Calculated properties

formula, symmetry, system, method, remark, result, expt.
tetragonal MgHg2Te3, "I-4m2, No. 119", -, GGA-PBEsol, -, volume 34 A^3/atom, -
rhombohedral InAlO3, "R32, No. 155", -, SevenNet-l3i5 (machine-learned potential), -, heat of formation -2.2 eV per atom, -
SnWTe4, P-6m2, -1.5% biaxial strain in the (0001) plane, r²SCAN+rVV10, -, DOS near EF (about ±0.2 eV) 0.382 states/eV per atom, -
TaNbN2, Pmm2, +1.5% shear strain between [100] and [001], r²SCAN, -, DOS near EF (about ±0.2 eV) 0.044 states/eV per atom, -
monoclinic ZrVSe4, "Pc, No. 7", -, LDA, -, DOS near EF (about ±0.4 eV) 0.388 states/eV per atom; spin polarization P close to the Fermi level 70.90 %; largest on-site spin moment 1.503 μB, -
cubic NaMoSe3, "Pm-3m, No. 221", -, LDA, -, ν_VRH 0.365; longitudinal acoustic velocity (polycrystalline average) 4.709 km s⁻¹; polycrystalline shear wave velocity 2.168 km s⁻¹; θD from the mean sound velocity 253.3 K, -
CdI2-type SnSe2, -, (0001)-plane biaxial strain: -3%, rev-vdW-DF2, -, frequency of the lowest Γ-point optical mode (negative values denote imaginary frequencies) 116.8 cm⁻¹, -
trigonal RuCu, "P3m1, No. 156", -, MACE-MPA-0 (machine-learned potential), -, heat of formation 0.2 eV per atom, -
NaCl-type ZrAs, -, -, PET-OMAD-S (machine-learned potential), -, volume 20 A^3/atom, ZrAs (P63/mmc): volume 20.16 Å³/atom (diffraction)
hexagonal TiSiO4, "P-6m2, No. 187", under uniaxial strain of +2% in the [1-100] direction, rigid-ion Morse (force field), without LO-TO splitting, highest-frequency Γ mode without LO–TO splitting 1057 cm⁻¹, -
trigonal Hf5MoC4, "P-3m1, No. 164", external pressure of 8 GPa, PET-OMat-S (machine-learned potential), -, volume 14 A^3/atom, -
niningerite (MgS), -, external pressure of 10 GPa, GGA-PBE, -, theoretical minimum direct band gap 4.514 eV, -
hexagonal NiAg, "P-6m2, No. 187", -, PET-OMat-S (machine-learned potential), -, VRH shear modulus G 50.72 GPa; Hill Young's modulus EH 134.6 GPa; elastic stiffness coefficient c11 212.6 GPa; elastic stiffness coefficient c12 105.3 GPa; elastic stiffness coefficient c13 76.05 GPa; elastic stiffness coefficient c33 225.9 GPa, -
rhombohedral CuSnTeSe, "R3m, No. 160", -, PBE+D3(BJ), -, theoretical VBM–CBM gap 0.0 eV, -
rhombohedral ordered Al0.5Ga0.5N, "R-3m, No. 166", with the lattice vectors of ScGaN2, GGA-PBE, -, elastic stiffness coefficient c11 257.0 GPa; elastic stiffness coefficient c12 58.80 GPa; elastic stiffness coefficient c13 -12.87 GPa; elastic stiffness coefficient c33 364.6 GPa; elastic stiffness coefficient c44 -133.5 GPa, -
rock-salt ZrN, Fm-3m, -, GGA-PBE, -, DOS near EF (about ±0.2 eV) 0.342 states/eV per atom; average vF 9.955 10⁵ m/s, -
MoS2, -, "freestanding sheet, in-plane εxx = εyy = +1.5%", GGA-PBEsol, -, mean NN distance 2.402 angstrom; thickness between the outermost atoms 3.087 angstrom; shortest bond length from S to its first coordination sphere 2.402 angstrom; maximum distance from S to its first-shell neighbors 2.402 angstrom, -
monoclinic ordered W0.5Mo0.5S2, "C2/m, No. 12", external pressure of 3 GPa, HSEsol, -, theoretical minimum direct band gap 2.034 eV, "W0.5Mo0.5S2 (alloy, P63/mmc) at ambient pressure: smallest direct gap 1.85 eV (photoluminescence)"
tetragonal BaTiO3, P4mm, at 8 GPa, GGA-PBEsol, -, volume 12 A^3/atom, BaTiO3 (P4mm) at ambient pressure: volume 12.86 Å³/atom (diffraction)
RbNaBeF4, P63, -, HSE06@PBE, -, theoretical VBM–CBM gap 8.5 eV, -
cubic BaSrZrNbO6, "F-43m, No. 216", (110)-plane biaxial strain: -0.8%, RPBE, -, DOS near EF (about ±0.2 eV) 0.203 states/eV per atom, -
ZnSnBi2, R3m, +4.5% shear strain between [11-20] and [0001], GGA-PBE, -, DOS near EF (about ±0.2 eV) 0.155 states/eV per atom; average vF 5.780 10⁵ m/s; total energy per atom referenced to zero strain 2.717 meV per atom; shearing stress 0.488 GPa, -
tetragonal ZrZn2Ga, "P4/mmm, No. 123", -, GGA-PBEsol, without LO-TO splitting, highest-frequency Γ mode without LO–TO splitting 242 cm⁻¹, -
trigonal AgAlS2, "P3m1, No. 156", "+2% [1-100] uniaxial strain, lateral dimensions fixed", GGA-PBEsol, doubtful, harmonic average of the effective mass of holes over crystal directions 0.803 m0, -
rhombohedral ordered RuGe0.25Si0.75, "R3, No. 146", -, revTPSS, -, volume 13 A^3/atom, -
beta-HgS, -, -, PET-OMat-S (machine-learned potential), -, heat of formation -0.1 eV per atom, "formation enthalpy -53.6 kJ/mol (metacinnabar, 298.15 K)"
cubic CuHf, "Pm-3m, No. 221", -, r²SCAN, doubtful, DOS near EF (about ±0.2 eV) 1.498 states/eV per atom, -
trigonal Sn3N4, "P31c, No. 159", -, MACE-MPA-0 (machine-learned potential), -, compression modulus 112 GPa, "Sn3N4 (Fd-3m): bulk modulus 158 GPa (powder, high-pressure X-ray diffraction in argon)"
SnSi3Ge4, I-42m, +2.4% shear strain between [001] and [110], GGA-PBE, -, theoretical minimum direct band gap 0.398 eV, -
CoNi3Sn8, P4/mmm, -, SevenNet-l3i5 (machine-learned potential), -, frequency of the lowest Γ-point optical mode (negative values denote imaginary frequencies) 30.07 cm⁻¹, -
W3MoSe4Te4, Pmm2, -, r²SCAN, -, electron band mass 0.59 m0, -
In2SbI, -, freestanding sheet, GGA-PBEsol, -, theoretical VBM–CBM gap 1.1 eV, -